Computed values

Crystal; Symmetry; System; Functional; Remark; Result; experimental value
rhombohedral manganese ruthenium fluoride MnRuF6; No. 148; -; r2SCAN+U; the magnetic order is undecided; "maximum local magnetic moment 4.18 μB; saturation magnetic polarisation Js 0.33 T"; -
monoclinic B2 Na3 Nb3 O12; No. 9; gap: G0W0, wavelength: 589, thickness: 500; G0W0 from r2SCAN; -; calculated Eg (G0W0, target gap for shifting the spectrum) 5.14 eV; -
tetragonal Ge1 Hg1 Se4 Zn1; No. 82; -; r2SCAN+rVV10; -; heat of formation -0.43 eV per atom; -
ZrTiPb; I4/mmm; no spin; r2SCAN meta-GGA; -; heat of formation -0.24 eV per atom; -
NpOs2; Fd-3m; -; r2SCAN meta-GGA; -; "maximum local magnetic moment 3.43 μB; saturation magnetic polarisation Js 0.67 T; spin polarization ratio at the Fermi energy (absolute value) 41 %; energy change from FM to the most stable non-FM ordering 85 meV per magnetic atom"; ordered moment 0.4 μB (polycrystal, for Np, Mössbauer hyperfine field), saturation moment per atom 0.13 μB (Laves)
monoclinic cesium thallium bromide Cs4TlBr5; No. 12; -; r2SCAN+rVV10; -; "ρ 5.09 g/cm^3; E_compound − E_competing phases 13 meV atom⁻¹; cohesive energy 3.11 eV per atom"; -
tetragonal cobalt niobium oxide Co2NbO6; No. 136; -; r2SCAN meta-GGA; -; "ρ 5.87 g/cm^3; E_compound − E_competing phases 71 meV atom⁻¹; cohesive energy 5.45 eV per atom; density of states at the Fermi level 0.28 per eV per atom"; -
tetragonal hafnium osmium iridium boride Hf2Os4Ir2B; No. 123; -; r2SCAN meta-GGA; -; heat of formation -0.51 eV per atom; -
tetragonal cadmium iron sulfide CdFe2S4; No. 82; -; r2SCAN+rVV10; -; heat of formation -0.56 eV per atom; -
rhombohedral N1 O1 Ti2; No. 166; -; DFT (PBE); -; bulk modulus B 233 GPa; -
rhombohedral Ge2 Te1 Y2 Zn2; No. 166; -; DFT (PBE); -; heat of formation -0.73 eV per atom; -
Ca3Mn2N2F4; Immm; -; r2SCAN meta-GGA; -; calculated smallest valence-to-conduction band separation at the same k-point 1.32 eV; -
double perovskite Sr2FeIrO6; No. 12; -; r2SCAN meta-GGA; -; "ρ 7.09 g/cm^3; E_compound − E_competing phases -17 meV atom⁻¹; cohesive energy 5.34 eV per atom; density of states at the Fermi level 0.21 per eV per atom"; -
LiBF4; P-43m; -; DFT (PBE); -; "ρ 2.48 g/cm^3; E_compound − E_competing phases 86 meV atom⁻¹; cohesive energy 4.97 eV per atom"; LiBF4 (orthorhombic): density 1.967 g/cm³
triclinic As1 Cl4 Cs1; No. 2; -; r2SCAN+rVV10; -; "ρ 3.18 g/cm^3; E_compound − E_competing phases 95 meV atom⁻¹; cohesive energy 2.87 eV per atom"; -
Ta3SeI7; P3m1; -; r2SCAN+D3; -; "calculated difference between the minimum direct gap and the fundamental band gap of the freestanding monolayer 0.00 eV; isolated-layer ionization energy IE (work function if metallic) 5.11 eV; ΔE_vac across an isolated layer 0.92 eV; calculated Eg(monolayer) − Eg(bulk) 0.18 eV; total magnetic moment per area of an isolated single layer 0 μB per nm²"; -
tetragonal Cl1 F3 Tc1; No. 118; -; r2SCAN meta-GGA; -; "ρ 3.29 g/cm^3; E_compound − E_competing phases 23 meV atom⁻¹; cohesive energy 4.04 eV per atom"; -
cubic intermetallic Hf6Ni8Be15; No. 225; -; r2SCAN meta-GGA; -; net magnetic moment μ 0.00 μ_B/atom; -
tetragonal intermetallic FeIr3; No. 139; -; r2SCAN meta-GGA; -; "magnetic anisotropy field μ₀H_K calculated self-consistently with r²SCAN -43.6 T; magnetic hardness parameter κ (self-consistent r2SCAN) 0.00; (BH)max upper limit (r2SCAN, self-consistent) 0 kJ/m³; r2SCAN saturation magnetization μ_0M_s 0.74 T"; -
MgBrF; Cm; -; r2SCAN+rVV10; -; calculated smallest valence-to-conduction band separation at the same k-point 3.57 eV; -
cubic lithium vanadium iron germanide LiVFeGe; No. 216; -; DFT (PBE); -; average volume per atom 11.7 Å^3/atom; -
double perovskite Sr2CrRuO6; No. 225; -; DFT (PBE); -; "maximum local magnetic moment 1.84 μB; saturation magnetic polarisation Js 0.00 T; spin polarization ratio at the Fermi energy (absolute value) 100 %"; -
tetragonal lanthanum chromium nitride LaCrN2; No. 129; -; r2SCAN meta-GGA; -; "maximum local magnetic moment 2.24 μB; saturation magnetic polarisation Js 0.00 T; spin polarization ratio at the Fermi energy (absolute value) 0.0 %; energy change from FM to the most stable non-FM ordering -8.6 meV per magnetic atom"; -
Mn3CrO8; P1; -; r2SCAN+U; -; calculated band gap 0.59 eV; -
monoclinic lithium gadolinium ruthenium oxide LiGd2RuO6; No. 14; -; r2SCAN meta-GGA; -; net magnetic moment μ 0.00 μ_B/atom; -
tetragonal lutetium yttrium nitride Lu3YN4; No. 123; -; r2SCAN meta-GGA; -; "G-modulus 146.9 GPa; Young's modulus E 347 GPa"; -
rhombohedral nickel manganese iron oxide NiMnFe2O6; No. 146; -; r2SCAN+U; -; average volume per atom 9.8 Å^3/atom; -
monoclinic manganese palladium fluoride MnPdF5; No. 15; -; r2SCAN+U; -; heat of formation -2.16 eV per atom; -
hexagonal zirconium ruthenium antimonide Zr5RuSb3; No. 193; -; DFT (PBE); -; "ρ 7.94 g/cm^3; E_compound − E_competing phases 46 meV atom⁻¹; cohesive energy 5.73 eV per atom; density of states at the Fermi level 1.04 per eV per atom"; -
TlFeCl4; Ama2; -; DFT (PBE); -; "ρ 3.23 g/cm^3; E_compound − E_competing phases -99 meV atom⁻¹; cohesive energy 3.07 eV per atom"; -
cubic barium hafnium tungsten oxide Ba2HfWO6; No. 225; -; r2SCAN meta-GGA; -; average volume per atom 13.9 Å^3/atom; -
hexagonal ytterbium carbide YbC6; No. 194; -; r2SCAN meta-GGA; -; "G-modulus 116 GPa; Young's modulus E 285 GPa"; -